First-principles data

We ran DFT-r2SCAN on rhombohedral Si2CGe (11-20) (R3m) (t_film = 5.1 Å) and found that its work function φ is 4.93 eV.

When the (11-20) surface of GaAlPSb (R3m) (4.1 Å film) is calculated with DFT-PBE, the computed E_g^dir is 0.849 eV.

We ran DFT-r2SCAN on arsenic replacing sulfur (site 1 of 4) in hexagonal NbW2MoS8 (P-6m2) (1 out of 24) (remark: doubtful) and found that its electronic density of states near the Fermi level (within about 0.4 eV) is 0.267 states/eV per atom.

We ran DFT-PBEsol on a substitutional manganese dopant in cubic nickel (Ni) (Fm-3m) (6.25% Mn-doped) (remark: doubtful) and found that its electronic density of states near the Fermi level (within about 0.4 eV) is 1.698 states/eV per atom, its spin polarization near the Fermi level is -39.96 %, its cell spin magnetic moment is 7.478 Bohr magnetons and its largest local spin magnetic moment μ_spin is 0.666 Bohr magnetons.

We ran DFT-PBEsol on orthorhombic HfRuTiN3 (Imm2) and found that its electronic density of states near the Fermi level (within about 0.2 eV) is 0.383 states/eV per atom.

We ran DFT-PBEsol on indium replacing cadmium (site 2 of 3) in trigonal CdZnTe2 (P3m1) (8.33% In-doped) (remark: doubtful) and found that its cell spin magnetic moment is 0.333 Bohr magnetons and its largest local spin magnetic moment μ_spin is 0.059 Bohr magnetons.

We ran PBE+D3(BJ) on Bi substituting for W (next to 6 Te) in WSeTe (P-6m2) (1 in 8) and found that its computed E_LUMO − E_HOMO is 0.000 eV.

We ran LAK on a neutral nitrogen self-interstitial in trigonal In5AlN6 (P3m1) (36-atom supercell) (remark: doubtful: the moment doesn't fit the electron count, so bands are partly filled on this k-mesh) and found that its cell spin magnetic moment is 1.125 Bohr magnetons and its largest local spin magnetic moment μ_spin is 0.436 Bohr magnetons.

We ran PBE+rVV10L on an ultrathin sheet of rhombohedral bismuth(III) selenide (3L) and found that its E_vac − E_CBM is 5.16 eV.

We ran GLLB-SC on an ultrathin sheet of MoWSe3Te and found that its computed VBM–CBM gap is 1.89 eV.

When cubic Ti2MoAl (Fm-3m) is calculated with DFT-PBE (remark: doubtful: it includes the strain energy of another functional's geometry), the E_f is -0.30 eV/atom.

When monoclinic ScInGa2O6 (Cm) is calculated with DFT-PBE, the m_e* is 0.30 m_e.

When a neutral missing silicon atom (next to 3 C) in orthorhombic Si4C3Ge (Amm2) (relative to the pure elements, supercell of 32 atoms) is calculated with PET-OMat-S (machine-learned potential), the E_form is -0.39 eV.

We ran DFT-PBEsol on the (001) surface plane of tetragonal lanthanum niobate (LaNbO4) (I41/a) (t_film = 5.9 Å) and found that its E_vac − E_CBM is 2.61 eV.

We ran PET-OMAD-S (machine-learned potential) on a neutral missing silicon atom (site 4 of 5) in orthorhombic W4GeSi7 (Amm2) (relative to the pure elements, supercell of 24 atoms) and found that its E_form is 2.40 eV.

When trigonal CdZnSSe (11-20) (P3m1) (t_film = 6.1 Å) is calculated with HSE06@PBE, the computed VBM–CBM gap is 2.87 eV. When Cd0.5Zn0.5S0.5Se0.5 (wurtzite, P63mc) is measured, the band gap is 2.43 eV (film, 300 K, optical transmission).

We ran DFT (LDA) on an ultrathin sheet of hexagonal tantalum diselenide (TaSe2) (P63/mmc) (3L) and found that its work function φ is 5.69 eV. Measurements on TaSe2 (P63/mmc) find a work function of 5.5 eV (film, 4 layers, in-situ ultraviolet photoemission).

We ran SevenNet-0+D3(BJ) (machine-learned potential) on MgZnCl4 (C2/m) and found that its E_f is -1.65 eV/atom.

We ran DFT-PBEsol on the (11-20) surface of TiV3Al2C2 (P3m1) (5.8 Å film) and found that its electronic density of states near the Fermi level (within about 0.2 eV) is 0.688 states/eV per atom.

When a neutral P vacancy in zinc-blende GaP (F-43m) (32-atom cell) is calculated with MS2 (remark: doubtful), the cell spin magnetic moment is 0.333 Bohr magnetons and the largest local spin magnetic moment μ_spin is 0.021 Bohr magnetons.

We ran RPBE on D022 titanium trialuminide (100) (t_film = 3.8 Å) and found that its electronic density of states near the Fermi level (within about 0.2 eV) is 1.076 states/eV per atom.

We ran rev-vdW-DF2 on an ultrathin sheet of orthorhombic SnGePCl (Pmn21) (1-layer slab) and found that its ionization potential is 5.75 eV.

We ran MACE-MPA-0 (machine-learned potential) on a neutral Ta vacancy (site 3 of 3) in Ta3NbS8 (Pmm2) (24-atom cell, from the pure elements) (remark: doubtful: it includes the strain energy of another functional's geometry) and found that its E_form is 5.16 eV.

When Ba2Sn2Hf3ZrO12 (Cm) is calculated with DFT-PBEsol, the mean bond length at the Zr site for 6-fold coordination is 2.099 Å and the mean bond length at the Hf site for 6-fold coordination is 2.081 Å.

When orthorhombic Ge5Si (010) (Imm2) (18.2-Å-thick slab passivated with hydrogen) is calculated with DFT-r2SCAN, the ionization potential is 4.41 eV.

We ran DFT-HSE06 on an ultrathin sheet of monoclinic CdMnCl4 (P2/m) (1-layer slab) and found that its E_vac − E_CBM is 3.33 eV.

We ran DFT-PBEsol on the (10-10) surface of HfZr2N3 (P-3m1) (8.3 Å film) and found that its specific surface energy is 2.85 J/m^2.

When the (110) surface plane of galena (lead(II) sulfide) (Fm-3m) (t_film = 8.5 Å) is calculated with DFT (LDA), the computed VBM–CBM gap is 1.12 eV. When bulk PbS (Fm-3m) is measured, the band gap is 0.4 eV (298 K).

We ran HSE06@PBE on trigonal GaAl2PAs2 (P3m1) and found that its computed largest gap near E_F is 1.942 eV and its computed E_LUMO − E_HOMO is 1.942 eV.

When orthorhombic zinc metatitanate (ZnTiO3) (Pna21) is calculated with MACE-MPA-0 (machine-learned potential), the Hill-averaged shear modulus G_H is 65.59 GPa, the Young's modulus (Voigt–Reuss–Hill average) is 170.0 GPa, the polycrystalline Poisson's ratio ν (Hill average) is 0.296, the polycrystalline longitudinal sound velocity is 6.623 km s⁻¹, the isotropic aggregate V_S is 3.567 km s⁻¹ and the Debye temperature derived from elastic moduli is 543.4 K.

When a sheet of orthorhombic GeS (Pnma) (3 layers) is calculated with rev-vdW-DF2, the cleavage energy E_cl is 0.53 J/m^2.

We ran DFT-PBEsol on a neutral missing germanium atom (site 5 of 6) in trigonal Ge3C (P3m1) (32-atom supercell) and found that its electronic density of states near the Fermi level (within about 0.4 eV) is 0.216 states/eV per atom.